DFT results

Formula	Space group	observed	Method	Remark	Enthalpy of formation [eV/atom]
H2PbRu2As2O10	C2/m	-	revPBE	not the ground state; doubtful: it includes the strain energy of another functional's geometry	-0.88
HfZr₂MoB₈	Pmmm	-	AM05	doubtful: it includes the strain energy of another functional's geometry	-0.96
YScInN₃	P3m1	-	r2SCAN	doubtful: it includes the strain energy of another functional's geometry	-1.33
ordered Ir₃Li₃ZnSn₀.₅Ge₀.₅	Fmm2	-	PBE	doubtful: it includes the strain energy of another functional's geometry	-0.20
YVCoAu	Amm2	-	SevenNet-0 (machine-learned potential)	-	-0.04
Fe2Co2BC	Pm	-	PBEsol	-	-0.03
Pb₄C₃Ge	R3m	-	r2SCAN	doubtful: it includes the strain energy of another functional's geometry	1.21
HoMnGe	Pnma	-	PBE	-	-0.53
ZnSnO₂	P2₁/m	-	rev-vdW-DF2	-	-1.34
InGe₂SbTe₅	P3m1	-	vdW-DF2	doubtful: it includes the strain energy of another functional's geometry	-0.03
Ga2SeS	P-6m2	-	PET-OMat-S+D3(BJ) (machine-learned potential)	-	-0.63
TaMo₃	R3̄m	-	r2SCAN	-	-0.10
La2Cl3I3	Amm2	-	optB88-vdW	-	-2.32
Ga2TeSe	Fmmm	-	WC	doubtful: it includes the strain energy of another functional's geometry	-0.32
TaNb₅N₆	Cm	-	LDA	doubtful: it includes the strain energy of another functional's geometry	-1.75
Ru₄SiPb	P6̄m2	-	SevenNet-l3i5 (machine-learned potential)	-	0.29
ZrTaVSi₆	P2	-	PBE	-	-0.48
Cs3NbAl2C3	P-62m	-	PBE	-	0.51
Ge3Si3N8	R3	-	MACE-MPA-0 (machine-learned potential)	-	-0.51
ordered Ba₀.₅Ca₀.₅BiSb	Cm	-	PBE	-	-0.51
Al₂NP	R3m	-	vdW-DF-cx	-	-0.78
InGa3AlSbAs4	Cm	-	MACE-MPA-0 (machine-learned potential)	-	-0.29
TiPt₄Te₆Se₄	P3m1	-	r2SCAN+rVV10	doubtful: it includes the strain energy of another functional's geometry	-0.49
NbMn2	P63/mmc	formation enthalpy -0.156 eV per atom (at 298 K, by drop calorimetry)	LAK	doubtful: it includes the strain energy of another functional's geometry	0.54